Computed values

According to HSEsol, the (10-10) surface of wurtzite H₄NF (film 3.8 angstroms in thickness) has an ionization energy of 7.99 eV.
According to hybrid DFT (HSE06), the (100) surface of Mg3SSeTe (Imm2) (4.3 Å film) (remark: doubtful: the cells may differ in a second way, such as a distortion that only some of them made, so their differences needn't come from the stated change) has an electron affinity of 2.73 eV.
At the DFT (PBEsol) level, cubic NaPF₆ (No. 225) shows a lattice constant a of 7.819 Å, a density of 2.333 g/cm³, a mean distance to the nearest neighbour of 1.708 Å and a shortest distance between two atoms of 1.625 Å. Experimentally, it has a = 7.614 Å (diffraction) and a density of 2.369 g/cm³ (298 K).
At the DFT (PBEsol) level, the (11-20) surface of AlBN2 (R3m) (5.7 Å film) shows a calculated smallest direct gap of 2.793 eV.